Computed values

[HSE06] gamma-NaAsSe2 (Pc): calculated E_g^dir = 1.80 eV, calculated band gap with SOC = 1.76 eV [lab value: band gap = 1.87 eV (gamma, monoclinic Pc, powder, 300 K, diffuse reflectance)]
[HSE06] CuGaO₈S₂ (C2/m, monoclinic): calculated E_g^dir = 3.92 eV, calculated band gap with SOC = 3.72 eV
[HSE06] CoCu₃F₁₂K₂ (P1̄, triclinic): calculated E_g^dir = 1.32 eV
[HSE06] K₂LiP₂Ti (Ibam, orthorhombic): calculated E_g^dir = 1.66 eV
[HSE06] BiS₄TbTl₂ (P2/m, monoclinic) (remark: 4f levels left out): calculated E_g^dir = 1.74 eV
[HSE06] AcBi₂O₆Rb₃ (P3̄m1, trigonal): calculated E_g^dir = 4.27 eV, calculated band gap with SOC = 3.99 eV, calculated smallest direct gap including spin–orbit coupling (SOC) = 4.14 eV
[HSE06] GeLaSe₃ (P2₁/c, monoclinic): calculated E_g^dir = 2.51 eV, calculated band gap with SOC = 2.26 eV
[GW (G0W0@r2SCAN)] α-AlCaF₅: calculated E_g^dir = 12.42 eV, quasiparticle weight at the valence band maximum = 0.83, QP renormalization factor Z_CBM = 0.91
[GW (G0W0@r2SCAN)] Mg2ZrO4 (C2/m): calculated E_g^dir = 6.59 eV, quasiparticle weight at the valence band maximum = 0.78, QP renormalization factor Z_CBM = 0.83, calculated band gap with SOC = 6.59 eV, calculated smallest direct gap including spin–orbit coupling (SOC) = 6.59 eV
[HSE06] CoF₆Y (C2, monoclinic): calculated E_g^dir = 4.15 eV
[HSE06] Ho₂Pb₃S₁₂Sn₃ (Pmc2₁, orthorhombic) (remark: 4f levels left out): calculated E_g^dir = 1.41 eV, calculated band gap with SOC = 1.36 eV, calculated smallest direct gap including spin–orbit coupling (SOC) = 1.38 eV
[r2SCAN+rVV10] KPmTe₄ (P4/nbm, tetragonal) (remark: 4f levels left out): calculated E_g^dir = 1.22 eV, calculated band gap with SOC = 0.36 eV, calculated smallest direct gap including spin–orbit coupling (SOC) = 1.15 eV
[r2SCAN] BaO₈TeV₂ (P2₁/c, monoclinic): calculated E_g^dir = 2.91 eV, calculated band gap with SOC = 2.84 eV
[HSE06] C₉H₆O₂ (P1̄, triclinic): calculated E_g^dir = 3.64 eV, calculated band gap with SOC = 3.58 eV
[HSE06] ordered Rb₀.₂₅Li₀.₇₅NO₃ (R32, rhombohedral): calculated E_g^dir = 4.74 eV, calculated band gap with SOC = 4.74 eV
[r2SCAN] H₆K₂LiMn (P3̄m1, trigonal): calculated E_g^dir = 0.81 eV